First-principles data

Li2MnO2F [Cc, #9], (010) face, 8.7 Å film by LDA+U → maximum spin magnetic moment on a single atom 3.736 μ_B
1T-HfSe2 [P-3m1] by r2SCAN+rVV10 → calculated smallest direct gap 1.674 eV [measured: smallest direct gap 2.02 eV (1T, reflectivity)]
pyrite-type MgF2, (001) face, 7.4 Å film by DFT (PBE) → calculated smallest direct gap 5.643 eV [measured: bulk MgF2 (P42/mnm): band gap 12.0 eV]
Sc2VN3 [P-3m1, #164], (10-10) face, 5.3 Å film by DFT (PBE) → average nearest-neighbor distance 1.997 angstrom, slab thickness between the outermost nuclei 4.142 angstrom, closest atom–atom distance 1.851 angstrom